DFT results

crystal	space group	case	measured	functional	remark	result
Ag3 Sb1 Te3	R3c	-	-	DFT (PBEsol)	doubtful	mean electronic relative permittivity 19.45; long-wavelength refractive index (mean over directions) 4.410
SnSiGe2	Pm	-	-	OFR2	-	volume 24.5 Å³ per atom
Fe7 Ga1	I4/mmm	+1.5% biaxial strain in the (110) plane	-	hybrid DFT (HSE06)	-	density of states within about 0.2 eV of the Fermi level 0.385 states/eV per atom; spin polarisation near the Fermi level -39.19 %; largest spin moment on one atom 3.102 μB; energy relative to the unstrained cell -2.324 meV/atom; mean in-plane stress, positive in tension -0.832 GPa
Cu4 Rb1 S3	P4/mmm	on the lattice of KCu4S3	-	revTPSS	doubtful: the average over energy may be far from the value at the Fermi level itself, and can even change the other way	density of states within about 0.2 eV of the Fermi level 0.502 states/eV per atom
Al1 In1 Se3	C2/m	-	-	r²SCAN+D3(BJ)	-	volume 26.5 Å³ per atom
chalcopyrite CdGeP2	I-42d	-1% biaxial strain in the (110) plane	unstrained CdGeP2 (I-42d): volume 22.15 Å³/atom (diffraction)	HISS	-	volume 21.8 Å³ per atom
HfSe3 (hafnium triselenide)	P21/m	+1.5% uniaxial strain along [010]	unstrained HfSe3 (ZrSe3 type, P21/m): optical gap 1.02 eV (diffuse reflectance spectroscopy)	HISS	-	computed band gap 1.37 eV
Ag1 Cu1 Ga2 S1 Te3	Cm	+3% biaxial strain in the (001) plane	-	HISS	-	volume 26.9 Å³ per atom
Rb2ZrCl6 (rubidium hexachlorozirconate)	R-3	+3.6% biaxial strain in the (11-20) plane	-	vdW-DF-cx	doubtful; without LO-TO splitting	highest zone-center phonon frequency 327 cm⁻¹
Hg4 Se2 Te5 Zn3	R3m	+2.4% biaxial strain in the (11-20) plane, other dimensions held	-	hybrid DFT (HSE06)	-	computed band gap 0.00 eV
Pt3 Sc2 Ta1	Immm	-	-	DFT (r2SCAN)	-	lowest optical phonon at the zone centre (negative if imaginary) 54.60 cm⁻¹
Ag1 Cu1 Ge2 La1	I-4m2	-	-	DFT (r2SCAN)	-	volume 19.6 Å³ per atom
As4 Ba1 Cr2 Cu2 Sr1	C222	-	-	hybrid DFT (HSE06)	-	volume 21.6 Å³ per atom
Al1 Ge1 Pt6	I-42m	-	-	DFT (LDA)	-	density of states within about 0.2 eV of the Fermi level 0.507 states/eV per atom
Br1 Na2 O6 Sc1	R-3	-	-	DFT (PBEsol)	-	volume 10.9 Å³ per atom
MgGeO3 (magnesium metagermanate)	C2/m	on the lattice of MgSiO3	-	DFT (r2SCAN)	-	mean distance to the nearest neighbour 1.766 Å; mean distance from the Ge site to its 4 nearest neighbours 1.746 Å
SrSe (strontium selenide)	P63/mmc	-	-	DFT (LDA)	without LO-TO splitting	highest zone-center phonon frequency 186 cm⁻¹
CsI	Fm-3m	-	CsI (CsCl type, Pm-3m): shear modulus 7.3 GPa, longitudinal speed of sound 2.225 km/s (286 K, Hill average from single-crystal constants, ultrasonic pulse); CsI (Pm-3m): Poisson's ratio 0.265 (isotropic value compiled from measured elastic data); CsI (cubic, Pm-3m): Young's modulus 18 GPa (polycrystal, 293 K)	DFT (r2SCAN)	-	shear modulus (Hill average) 4.37 GPa; Young's modulus (Hill average) 11.39 GPa; energy relative to the CsCl type structure 4.17 meV/atom; Poisson's ratio (Hill average) 0.303; longitudinal speed of sound in a polycrystal 2.059 km/s
Co2 Gd2 Ge5 Si1	Amm2	-	-	MACE-MPA-0 (machine-learned potential)	-	formation energy -0.56 eV per atom
Fr1 Lu1 Se2	P63/mmc	-	-	HLE16	-	mean electronic relative permittivity 4.427; long-wavelength refractive index (mean over directions) 2.104; birefringence (extraordinary less ordinary index) -0.114
Sr3Ca3SnS8	R-3m	-	-	r²SCAN+rVV10	-	formation energy -2.13 eV per atom
Cl5 Co1 Cs2 F1	I4mm	-	-	DFT (PBEsol)	-	bulk modulus 11 GPa
Hf1 Si2 Ta2 Zr1	I4mm	-	-	DFT (PBEsol)	-	formation energy -0.73 eV per atom
Sr2CuO3 (distrontium cuprate)	Immm	-1% uniaxial strain along [001]	-	HISS	-	density of states within about 0.2 eV of the Fermi level 0.081 states/eV per atom; energy relative to the unstrained cell 0.841 meV/atom; uniaxial stress, positive in tension -1.897 GPa
Al1 Ga1 In2 S4	P1	-	-	PET-OMat-S (machine-learned potential)	-	volume 26.8 Å³ per atom
Al1 Ba1 Si1 Zn2	Fmm2	-	-	hybrid DFT (HSE06)	-	volume 21.7 Å³ per atom
Cs2 F6 Ga1 Na1	Fm-3m	-	-	DFT (r2SCAN)	-	volume 16.3 Å³ per atom
As1 Mo1 P1	Cmc21	-2.25% biaxial strain in the (001) plane	-	DFT (PBEsol)	without LO-TO splitting	highest zone-center phonon frequency 451 cm⁻¹
In1 Ru3 Sc2	Cmmm	-	-	OFR2	-	formation energy -0.36 eV per atom
Ga1 Pt2 Sr1 Ti1	I-4m2	-	-	HISS	without LO-TO splitting	highest zone-center phonon frequency 245 cm⁻¹
At2 Ba1 Ca1 H2 O2	Cm	-	-	PET-MAD-S 1.6 (machine-learned potential)	-	transverse speed of sound in a polycrystal 1.235 km/s; elastic Debye temperature 139.0 K
frankdicksonite (barium fluoride)	-	-	smallest direct gap 11.0 eV (fluorite, single crystal, Γ15-Γ1 interband transition, above exciton peak, reflection spectra)	PBEsol+D3	-	computed smallest direct gap 6.712 eV